Formula; Symmetry; System; Theory; Theoretical band gap [eV]; measured
B2 NiGa; Pm-3m; -; revPBE; 0.00; -
LaSb5O12; R-3m; -2.4% (0001) biaxial strain; HSEsol; 4.50; -
Zn2SSe; R3m; -; HSE06@PBE; 2.59; -
Ba2ZrTiO6; Fm-3m; -; r2SCAN0; 4.85; Ba2ZrTiO6 (alloy, Pm-3m): band gap 3.3 eV (diffuse reflectance)
LuNbS6; -; two-dimensional structure, uniaxial strain of +3% in the sheet plane, transverse to the shortest primitive vector, no Poisson relaxation; GGA-PBEsol; 0.00; -
Al2SeS; P-3m1; -; LDA (VWN); 1.11; -
Ta2NbAl9; Fmmm; +0.8% uniaxial strain along [001]; GGA-PBE; 0.00; -
Ga3Al3As5Sb; P3m1; +2% (0001) biaxial strain; HSE; 0.56; -
MgZnO2; Cm; -; mBJ; 3.80; Mg0.5Zn0.5O (alloy): band gap 4.5 eV (film)
NiCuAl; Cm; -1.2% [001] uniaxial strain; GGA-PBE; 0.00; -
PbSnCl4; -; sheet; GGA-PBEsol; 2.32; -
ZrNb3C2N2; Pm; -; GGA-PBEsol; 0.00; -
VReS4; P-3m1; +1.5% biaxial strain in the (0001) plane; PBE+D3(BJ); 0.00; -
PbMg2Se3; P-3m1; -; RPBE; 1.16; -
MgTi4O8; R-3m; +1.5% biaxial strain parallel to (0001), zero out-of-plane strain; DFT-LDA; 0.00; -
Al2NP; R3m; +3% biaxial strain in the (0001) plane; WC; 0.00; -